Calculated properties

With MACE-MPA-0 (machine-learned potential), we obtain for intermetallic TiCrNiAl (space group F-43m, #216) (+2.4% uniaxial strain along [001], other dimensions held) a frequency of the lowest Γ-point optical mode (negative values denote imaginary frequencies) of 174.6 cm⁻¹.
With GGA-PBEsol, we obtain for cobalt silicide (Co3Si) (space group Pm-3m, #221) (remark: without LO-TO splitting) an ω_max(Γ) of 355 cm⁻¹.
With WC, we obtain for Sb2SeY3 (space group P-3m1, #164) an enthalpy of formation of -1.48 eV atom⁻¹.
With LDA, we obtain for Se4Sn2Te2V (space group C2/m, #12) (remark: not the ground state) an average DOS within approximately ±0.2 eV of the Fermi level of 0.706 states/eV per atom, an electron spin polarization in an energy window around E_F of 3.12 % and a largest local magnetic moment (spin contribution) of 0.551 μ_B.
With r²SCAN, we obtain for Ac4BrClN2O2 (space group Cm, #8) an average high-frequency dielectric constant of 4.577 and a zero-frequency electronic refractive index (directional average) of 2.139.
With PET-OMAD-S (machine-learned potential), we obtain for Al (space group Cmcm, #63) a volume per atom of 17.3 Å^3/atom. Experiment gives Al (Fm-3m) a volume of 16.60 Å³/atom (diffraction).
Calculations on MgHg3ZnTe5 (space group R3m) (-1.2% uniaxial strain along [11-20]) with GGA-PBEsol yield a frequency of the lowest Γ-point optical mode (negative values denote imaginary frequencies) of 16.68 cm⁻¹.
Calculations on Ba3Br5Cl (space group Amm2, #38) with TASK yield an electron band mass of 0.66 m₀.